Calculated properties

formula  space group  case  functional  remark  result  experiment
Na₅InGe₂  P2₁/m  +0.8% [100] uniaxial strain  DFT-PBEsol  -  longest In bond length in the first coordination shell 2.542 Å; ⟨ε⊥⟩ -0.192 %  -
ZrTi₃S₈  Cmmm  -  GFN1-xTB (tight binding)  doubtful: it relaxed to a cell whose proportions differ from the given one's by over 8%  lowest Γ-point phonon frequency excluding acoustic modes (imaginary reported as negative) 17.18 cm^-1  -
Pb₂TiNbO₆  P4/mmm  -  SevenNet-l3i5 (machine-learned potential)  -  lowest Γ-point phonon frequency excluding acoustic modes (imaginary reported as negative) -39.21 cm^-1  -
ZnSiN₂  P3m1  uniaxial [0001] strain of +1%, laterally clamped  GW (G0W0 from LDA)  -  computed smallest direct gap 1.955 eV  -
GaIn₂As₃  Cmcm  under an applied pressure of 6 GPa  AM05  -  D(E) averaged from about 0.4 eV below to about 0.4 eV above EF 0.458 states/eV per atom  -
Na₂Si₂O₅  Ccc2  -  DFT-r2SCAN  doubtful: it includes the strain energy of another functional's geometry  E_form -2.74 eV atom⁻¹  Na2Si2O5 (phase not stated): formation enthalpy -2470.1 kJ/mol (298.15 K, solution calorimetry)
InY₃Al₂N₆  P3m1  -  DFT (LDA)  -  computed smallest direct gap 1.228 eV  -
PbZnTe₂  R3̄m  -  PET-OMAD-S (machine-learned potential)  -  Hill-averaged shear modulus GH 17.80 GPa; E_VRH 47.67 GPa; stiffness matrix element C11 67.34 GPa; stiffness matrix element C12 38.57 GPa; stiffness matrix element C13 38.34 GPa; stiffness matrix element C33 81.06 GPa  -
GdGa₃B₃  R3m  -  MACE-MPA-0 (machine-learned potential)  -  lowest Γ-point phonon frequency excluding acoustic modes (imaginary reported as negative) 40.06 cm^-1  -
hexagonal ZnSe  -  (101̄0) plane strained biaxially by -1.2%  HSE06@PBE  -  computed smallest direct gap 2.199 eV  unstrained ZnSe (wurtzite, P63mc): band gap 2.8 eV (300 K, direct)
SrLaFe₂O₆  P4/mmm  non-spin-polarized  DFT-PBEsol  -  D(E) averaged from about 0.2 eV below to about 0.2 eV above EF 1.417 states/eV per atom  -
InGa₇PAs₇  Cm  -  DFT-r2SCAN  -  volume 23.1 Å³/atom  -
ScSbSe₂Te  R3m  -  GW (G0W0 from PBE)  -  computed energy gap 1.44 eV  -
InGa₂Sb₃  Imm2  -  DFT-r2SCAN  -  computed energy gap 0.43 eV  -
spinel GeNi₂O₄  -  -  revTPSS  -  magnetic moment 0.57 μB/atom  -
Mo2Se2TeS  -  sheet, +3% biaxial strain in its plane  DFT-PBE  -  vacuum work function 5.14 eV  -
K₂Te  Fm3̄m  -  DFT-PBE  -  volume 46.5 Å³/atom  volume 46.50 Å³/atom (diffraction)
Sn2Ge2P2IBr  -  sheet  DFT-r2SCAN  doubtful  valence band maximum below the vacuum level 5.37 eV  -
V₂ZnAl  P4/mmm  at the lattice parameters of Mn₂ZnAl  DFT-PBE  -  computed energy gap 0.00 eV  -
γ-CuBr  F-43m  +1% biaxial strain in the (111) plane  DFT-PBE  doubtful  out-of-plane strain normal to (111) -0.971 %  -
AlInO₃  R3c  -  DFT (LDA)  -  CBM effective mass 0.31 m0  -
PbSrTi₂O₆  P4mm  -  SevenNet-l3i5 (machine-learned potential)  -  E_form -2.72 eV atom⁻¹  -
PtNi₃Al₄  P4/mmm  (001) plane strained biaxially by +2.4%  DFT-r2SCAN  -  DOS at the Fermi level 0.382 states/eV per atom  -
Mg₂MoN₂Br  P6̄m2  at the lattice parameters of Mg₂MoN₂Cl  revPBE  doubtful  D(E) averaged from about 0.2 eV below to about 0.2 eV above EF 0.427 states/eV per atom  -
In2Ga2SSe3  P3m1  +1% biaxial strain in the (0001) plane  PET-MAD-S 1.6+D3(BJ) (machine-learned potential)  -  volume 26.3 Å³/atom  -
In2AsSb  P-4m2  -  DFT-PBEsol  -  volume 25.2 Å³/atom  -
beta-InSe  P63/mmc  -  HSEsol  -  computed smallest direct gap 1.009 eV  band gap 1.28 eV
Ni3Si  Fm-3m  -  DFT-PBE  -  D(E) averaged from about 0.2 eV below to about 0.2 eV above EF 0.694 states/eV per atom; average vF 4.426 10⁵ m/s  -
TiWCo₆  P4/mmm  -  DFT-PBE  -  mass per unit volume 10.58 g/cm3; average nearest-neighbor distance ⟨dNN⟩ 2.523 Å; lattice parameter along the a axis 3.583 Å; cell length c 7.154 Å; ⟨d⟩ from the W site to its 12 NNs 2.524 Å  -
GeSSe  P1  -  DFT-PBEsol  -  volume 25.1 Å³/atom  -
KCr₈O₁₃  R3̄  -  DFT-r2SCAN  -  magnetic moment 1.04 μB/atom  -
hexagonal PdTe  -  -  WC  -  lowest Γ-point phonon frequency excluding acoustic modes (imaginary reported as negative) 76.71 cm^-1  -